Computed values

Compound	Space group	Functional	Result	observed
RhIrAl₂	P4/mmm	MACE-MPA-0 (machine-learned potential)	shear modulus (Hill average) 108.1 GPa; Young's modulus (Hill average) 280.5 GPa; elastic constant C11 352.4 GPa; elastic constant C12 169.0 GPa; elastic constant C13 174.9 GPa; elastic constant C33 332.4 GPa	-
PbCdSe₂	R3̄m	PET-MAD-S 1.6 (machine-learned potential)	shear modulus (Hill average) 23.74 GPa; Young's modulus (Hill average) 62.59 GPa; elastic constant C11 86.52 GPa; elastic constant C12 44.21 GPa; elastic constant C13 42.58 GPa; elastic constant C33 85.71 GPa	-
FeCoNi₂	R3̄m	EAM (force field)	shear modulus (Hill average) 62.32 GPa; Young's modulus (Hill average) 165.4 GPa; elastic constant C11 283.1 GPa; elastic constant C12 114.9 GPa; elastic constant C13 83.05 GPa; elastic constant C33 304.6 GPa	-
MnCoPt₂	Pmmm	PET-OMat-S (machine-learned potential)	shear modulus (Hill average) 122.5 GPa; Young's modulus (Hill average) 308.7 GPa	-
antiperovskite Co₄N	-	SevenNet-l3i5 (machine-learned potential)	shear modulus (Hill average) 46.46 GPa; Young's modulus (Hill average) 129.6 GPa; elastic constant C11 268.6 GPa; elastic constant C12 171.7 GPa; elastic constant C44 45.20 GPa	-
face-centered cubic Ru	-	GFN1-xTB (tight binding)	shear modulus (Hill average) 149.5 GPa; Young's modulus (Hill average) 363.4 GPa; elastic constant C11 343.6 GPa; elastic constant C12 147.4 GPa; elastic constant C44 198.2 GPa; Poisson's ratio (Hill average) 0.215	Ru (P63/mmc): shear modulus 172.6 GPa, Young's modulus 411.88 GPa; Ru (hcp, P63/mmc): Poisson's ratio 0.25 (298 K, annealed)
IrCo₂Si₆	P3̄m1	SevenNet-l3i5 (machine-learned potential)	shear modulus (Hill average) 19.46 GPa; Young's modulus (Hill average) 56.16 GPa; elastic constant C11 191.0 GPa; elastic constant C12 140.6 GPa; elastic constant C13 148.4 GPa; elastic constant C33 237.8 GPa	-
zinc-blende Si₀.₅Ge₀.₅	-	GFN1-xTB (tight binding)	shear modulus (Hill average) 38.81 GPa; Young's modulus (Hill average) 99.55 GPa; energy relative to the P63mc structure -3.36 meV/atom	-
TaWMoN₃	Amm2	PET-MAD-S 1.6 (machine-learned potential)	shear modulus (Hill average) 137.8 GPa; Young's modulus (Hill average) 355.9 GPa; Poisson's ratio (Hill average) 0.291; longitudinal speed of sound in a polycrystal 5.895 km/s; transverse speed of sound in a polycrystal 3.198 km/s; elastic Debye temperature 487.8 K	-
wurtzite InN	-	DFT (PBE)	shear modulus (Hill average) 53.63 GPa; Young's modulus (Hill average) 140.6 GPa; elastic constant C11 202.8 GPa; elastic constant C12 95.44 GPa; elastic constant C13 77.47 GPa; elastic constant C33 210.8 GPa	C12 104 GPa (wurtzite, 300 K); InN (P63mc): C11 225 GPa (film, grazing-incidence inelastic x-ray scattering), C13 108 GPa (film, grazing-incidence inelastic x-ray scattering), C33 265 GPa (film, grazing-incidence inelastic x-ray scattering)
Al	Fm3̄m	PET-MAD-S 1.6 (machine-learned potential)	shear modulus (Hill average) 31.25 GPa; Young's modulus (Hill average) 83.33 GPa; energy relative to the hcp structure -48.13 meV/atom; Poisson's ratio (Hill average) 0.334; longitudinal speed of sound in a polycrystal 6.668 km/s; transverse speed of sound in a polycrystal 3.333 km/s	shear modulus 25 GPa (approximate), Young's modulus 69 GPa (293 K), Poisson's ratio 0.35 (293 K), longitudinal speed of sound 6320 m/s, or 6.32 km/s (acoustic wave velocities), transverse speed of sound 3111 m/s, or 3.111 km/s (293 K)
LaSbTi₂O₆	R3	PET-OMat-S (machine-learned potential)	shear modulus (Hill average) 45.96 GPa; Young's modulus (Hill average) 119.8 GPa; elastic constant C11 191.4 GPa; elastic constant C12 109.2 GPa; elastic constant C13 62.94 GPa; elastic constant C33 115.8 GPa	-